Calculated properties

crystal; symmetry; method; mean density of states in a window of roughly ±0.2 eV centred on EF [states/eV per atom]; spin polarization P close to the Fermi level [%]; largest local spin magnetic moment μ_spin [μB]; experimental value
tetragonal barium iron molybdenum oxide (Ba2FeMoO6); #123; vdW-DF; 0.300; -48.59; 3.566; Ba2FeMoO6 (Fm-3m): ordered moment = 4.1 μB (for Fe, give or take 0.1, at 10 K, by neutron diffraction, on a powder)